Calculated properties

| Crystal | Symmetry | Case | Theory | Remark | Result | expt. |
|---|---|---|---|---|---|---|
| Lu2Si2O7 | P21/m | neutral O vacancy (site 1 of 5), 44-atom cell | HISS | - | calculated largest energy gap near the Fermi level 5.279 eV; calculated gap between the highest occupied and lowest unoccupied levels 5.279 eV | undoped Lu2Si2O7 (C2/m): optical gap 7.15 eV (10 K, exciton peak in synchrotron VUV luminescence excitation) |
| 2H delafossite CuAlO2 | - | phosphorus atom occupying an aluminum lattice site, 1 in 8 | hybrid DFT (HSE06) | - | calculated largest energy gap near the Fermi level 2.266 eV; calculated gap between the highest occupied and lowest unoccupied levels 2.266 eV | - |
| spinel GeCu2O4 | - | - | LDA+U | doubtful: the run may have ended in a false, metastable or unconverged electronic or spin state | calculated largest energy gap near the Fermi level 0.815 eV; calculated gap between the highest occupied and lowest unoccupied levels 0.000 eV | - |
| monoclinic YNbO4 | - | - | GW (G₀W₀@r²SCAN) | - | calculated largest energy gap near the Fermi level 5.422 eV; calculated gap between the highest occupied and lowest unoccupied levels 5.422 eV | band gap 4.55 eV (monoclinic fergusonite, powder, UV-vis diffuse reflectance) |
| ordered W0.5Mo0.5S2 | - | scandium atom occupying a molybdenum lattice site in a sheet, 1 in 6 | hybrid DFT (HSE06) | - | calculated largest energy gap near the Fermi level 1.007 eV; calculated gap between the highest occupied and lowest unoccupied levels 0.000 eV | - |
| Y4N2S2Se | C2/m | - | DFT (PBEsol) | - | calculated largest energy gap near the Fermi level 1.233 eV; calculated gap between the highest occupied and lowest unoccupied levels 1.233 eV | - |
| ordered Ge0.5625Si0.4375 | Cm | aluminum atom occupying a germanium lattice site (site 8 of 9), 1 in 18 | DFT (r2SCAN) | - | calculated largest energy gap near the Fermi level 0.601 eV; calculated gap between the highest occupied and lowest unoccupied levels 0.000 eV | - |
| Rb3IrO4 | I4/mmm | - | HISS | doubtful | calculated largest energy gap near the Fermi level 2.343 eV | - |
| α-quartz SiO2 | P3221 | Au substituting for Si, 8.33% Au | hybrid DFT (HSE06) | - | calculated largest energy gap near the Fermi level 2.804 eV; calculated gap between the highest occupied and lowest unoccupied levels 1.139 eV; total magnetization of the cell 1 μ_B; largest local spin magnetic moment μ_spin 0.292 μ_B | undoped SiO2 (quartz, P3121): band gap 9.0 eV (approximate) |
| ordered Mg0.75Zn0.25O | Imm2 | neutral zinc vacancy, 32-atom cell | DFT (r2SCAN) | - | calculated largest energy gap near the Fermi level 3.026 eV; calculated gap between the highest occupied and lowest unoccupied levels 0.000 eV | - |
| RbK2H2F | I4/mmm | neutral rubidium on the potassium site, 30-atom cell | DFT (PBEsol) | - | calculated largest energy gap near the Fermi level 3.557 eV; calculated gap between the highest occupied and lowest unoccupied levels 3.557 eV | - |
| MgHgZn4S6 | P3m1 | - | mBJ | - | calculated largest energy gap near the Fermi level 2.144 eV; calculated gap between the highest occupied and lowest unoccupied levels 2.144 eV | - |
| Al2O3 | Pbcn | P substituting for Al, 1 in 16 | DFT (LDA) | - | calculated largest energy gap near the Fermi level 3.552 eV; calculated gap between the highest occupied and lowest unoccupied levels 3.552 eV | undoped Al2O3 (phase not stated): band gap 8.8 eV |
| YScN2 | Pmm2 | P substituting for N (site 7 of 8), 1 in 16 | DFT (r2SCAN) | - | calculated largest energy gap near the Fermi level 0.474 eV; calculated gap between the highest occupied and lowest unoccupied levels 0.474 eV | - |
| orthorhombic MgSiN2 | Pna21 | As substituting for Si, 1 in 8 | r²SCAN+rVV10 | - | calculated largest energy gap near the Fermi level 2.431 eV; calculated gap between the highest occupied and lowest unoccupied levels 0.859 eV | undoped MgSiN2 (wurtzite-type superstructure, orthorhombic, Pna21): band gap 5.6 eV (powder, X-ray absorption and emission spectroscopy) |
| BiIn3Se6 | P2_1/m | - | optB88-vdW | - | calculated largest energy gap near the Fermi level 0.961 eV; calculated gap between the highest occupied and lowest unoccupied levels 0.961 eV | - |
| Ba3Ti2SnO9 | Cmm2 | neutral barium on the titanium site, 30-atom cell | HSE12s | - | calculated largest energy gap near the Fermi level 5.107 eV; calculated gap between the highest occupied and lowest unoccupied levels 5.107 eV | - |
| K2B2ZrO6 | R-3m | cesium atom occupying a potassium lattice site, 1 in 8 | DFT (PBEsol) | - | calculated largest energy gap near the Fermi level 3.563 eV; calculated gap between the highest occupied and lowest unoccupied levels 3.563 eV | - |
| MgZn2S2Te | P3m1 | - | LC-ωPBE | - | calculated largest energy gap near the Fermi level 6.275 eV; calculated gap between the highest occupied and lowest unoccupied levels 6.275 eV | - |
| CoSO4 | Pnma | N substituting for O (3-fold site), 1 in 32 | PBE0 | not the ground state; doubtful | calculated largest energy gap near the Fermi level 2.882 eV | - |
| wadsleyite (Mg2SiO4) | Imma | Pt substituting for Si, 1 in 8 | hybrid DFT (HSE06) | - | calculated largest energy gap near the Fermi level 2.335 eV; calculated gap between the highest occupied and lowest unoccupied levels 2.204 eV; total magnetization of the cell 2 μ_B; largest local spin magnetic moment μ_spin 0.855 μ_B | undoped Mg2SiO4 (forsterite, Pnma): band gap 8.4 eV (single crystal) |
| MgZrGe2O7 | C2 | - | r²SCAN0 | - | calculated largest energy gap near the Fermi level 7.207 eV; calculated gap between the highest occupied and lowest unoccupied levels 7.207 eV | - |
| Zr3PbO8 | I-42m | neutral zirconium vacancy (8-fold site), 24-atom cell | DFT (PBEsol) | doubtful | calculated largest energy gap near the Fermi level 1.413 eV | - |
| Zr2SnPtSe8 | P3m1 | neutral native selenium interstitial, 36-atom cell | B3LYP | - | calculated largest energy gap near the Fermi level 0.928 eV; calculated gap between the highest occupied and lowest unoccupied levels 0.928 eV | - |